Computed values

With r2SCAN+U, we obtain for tetragonal Sc2MoO6 [P4_2/mnm] a mean atomic volume of 11.7 A^3/atom.

With r²SCAN, we obtain for orthorhombic ScTi4N6 [Cmcm] a mean atomic volume of 10.1 A^3/atom.

With r2SCAN+rVV10, we obtain for cubic Cd4Al6O13 [I-43m] a mean atomic volume of 14.0 A^3/atom.

With r²SCAN, we obtain for D019 Fe3Sn [P63/mmc] a mean atomic volume of 14.2 A^3/atom. In the lab, it shows a volume of 13.98 Å³/atom (diffraction).

Calculations on orthorhombic Sc5Pd4Si6 [Immm] with r2SCAN+rVV10 yield a mean atomic volume of 16.5 A^3/atom. Experimentally, it has a volume of 16.50 Å³/atom (293 K, diffraction).

With r²SCAN, we obtain for HfMn3Pd12 [P4/mmm] a mean atomic volume of 15.1 A^3/atom.

Calculations on In2SbP [R3m] with r²SCAN yield a mean atomic volume of 30.3 A^3/atom.

Calculations on γ-Na2BeF4 [Pnma] with r2SCAN+rVV10 yield a mean atomic volume of 12.1 A^3/atom. Measurements on Na2BeF4 (Pnma) find a volume of 12.49 Å³/atom (diffraction).

With r²SCAN, we obtain for hexagonal ordered Cu2Sn0.5Ge0.5 [P-6m2] a mean atomic volume of 14.5 A^3/atom.

Calculations on rhombohedral GaSb2Te4 [R-3m] with r2SCAN+rVV10 yield a mean atomic volume of 30.3 A^3/atom.

Calculations on rhombohedral LaGaTe2 [R-3m] with HSEsol yield a mean atomic volume of 33.3 A^3/atom.

Calculations on rhombohedral Y3CrO6 [R-3] with r²SCAN yield a mean atomic volume of 13.4 A^3/atom.

Calculations on hexagonal CdAs2 [P6_3/mmc] with optB86b-vdW yield a mean atomic volume of 22.4 A^3/atom.

Calculations on hexagonal Sc10Ga3Te3 [P-62m] with r2SCAN+rVV10 yield a mean atomic volume of 21.4 A^3/atom.

Calculations on monoclinic LaZnC [C2/m] with r²SCAN yield a mean atomic volume of 20.4 A^3/atom.

With r²SCAN, we obtain for Nb5Rh [Cmmm] a mean atomic volume of 17.2 A^3/atom.

Calculations on monoclinic Cr2TiTe4 [C2/m] with r2SCAN+rVV10 yield a mean atomic volume of 24.9 A^3/atom.

With r2SCAN+rVV10, we obtain for AgSb3 [R-3m] a mean atomic volume of 25.9 A^3/atom.

With r²SCAN, we obtain for hexagonal CoAuO2 [P6_3/mmc] a mean atomic volume of 10.9 A^3/atom.

Calculations on La2Sc2Si2O [I4/mmm] with PBEsol yield a mean atomic volume of 20.8 A^3/atom.

With r2SCAN+rVV10, we obtain for orthorhombic Y2Ge [Cmcm] a mean atomic volume of 26.3 A^3/atom.

With r²SCAN, we obtain for tetragonal Mn2Fe3Al4 [I4/mmm] a mean atomic volume of 13.0 A^3/atom.

With HSE06, we obtain for monoclinic Ba7Mo4O19 [C2/m] a mean atomic volume of 14.8 A^3/atom.

Calculations on rhombohedral La2MgAl3 [R-3m] with r²SCAN yield a mean atomic volume of 23.5 A^3/atom.

With r²SCAN, we obtain for orthorhombic AuSi [Pnma] a mean atomic volume of 18.8 A^3/atom.

With r2SCAN+rVV10, we obtain for tetragonal ZrOS a mean atomic volume of 13.7 A^3/atom. When ZrOS (P213) is measured, the volume is 15.40 Å³/atom (diffraction).

With r2SCAN+rVV10, we obtain for Sc5Sb3Te2 [Immm] a mean atomic volume of 25.2 A^3/atom.

Calculations on cubic Pm2AgHg [Fm-3m] with r2SCAN+rVV10 yield a mean atomic volume of 25.9 A^3/atom.

Calculations on monoclinic NaAgPdSe2 [C2/m] with r2SCAN+rVV10 yield a mean atomic volume of 22.8 A^3/atom.

With r²SCAN, we obtain for tetragonal La8NiIr5 [I-4] a mean atomic volume of 25.8 A^3/atom.

With r²SCAN, we obtain for VWNi6 [Pmm2] a mean atomic volume of 11.2 A^3/atom.

Calculations on monoclinic HgIn4P4S [Cm] with r2SCAN+rVV10 yield a mean atomic volume of 25.5 A^3/atom.